DFT results

ordered In$_{0.125}$Ga$_{0.875}$P$_{0.75}$Sb$_{0.25}$ [#6], point defect Va$_{P}^{0}$ (site 3 of 6), periodic cell with 32 atoms by HSE06 -> computed electronic gap between occupied and empty levels 0.000 eV
LiLa$_2$FeO$_6$ [#148], point defect In$_{Fe}$, 1 out of 4 by r2SCAN (remark: not the ground state) -> net spin magnetic moment per cell 7 μ_B, highest spin magnetic moment among all atomic sites 2.477 μ_B
Ta$_3$W [#166] by HSE03 -> average DOS within approximately ±0.4 eV of the Fermi level 0.903 states/eV per atom
Sr$_2$Au$_3$Bi [#69] by BEEF-vdW -> average DOS within approximately ±0.4 eV of the Fermi level 0.302 states/eV per atom
Zr2V3Pt [P63/mmc], neutral Pt-on-Zr antisite, 36-atom cell by LDA -> average DOS within approximately ±0.4 eV of the Fermi level 1.076 states/eV per atom
Zr$_3$GeO$_8$ [#121], point defect Cr$_{Ge}$, 1 out of 4 by r2SCAN -> ΔE$_{sub}$ -0.28 eV
TiS$_3$ [#11], point defect Zr$_{Ti}$, 1 out of 8 by LC-ωPBE -> computed width of the largest electronic gap close to E$_F$ 5.930 eV, computed electronic gap between occupied and empty levels 5.930 eV [measured: undoped TiS3 (P21/m): band gap = 1.07 eV (optical absorption)]
MgIrP [#14] by HSE12s -> average DOS within approximately ±0.4 eV of the Fermi level 0.134 states/eV per atom
CsInBr$_3$(10$\bar{1}$0) [#148], film 7.0 angstroms in thickness by PBEsol -> average nearest-neighbor distance 2.847 Å, film thickness measured between the outermost atomic centers 7.507 Å, shortest interatomic distance 2.497 Å
GaAl2BP4 [P3m1] by r2SCAN -> unit-cell edge length a 3.695 Å, cell parameter along the c axis 12.34 Å
La$_2$ScPt$_4$Al$_3$ [#115], point defect Va$_{Pt}^{0}$ (site 3 of 3), periodic cell with 30 atoms by rev-vdW-DF2 -> average DOS within approximately ±0.4 eV of the Fermi level 0.751 states/eV per atom
TlCuTiSe$_3$ [#11] by Hartree-Fock -> 50th-percentile optical transition energy 10.11 eV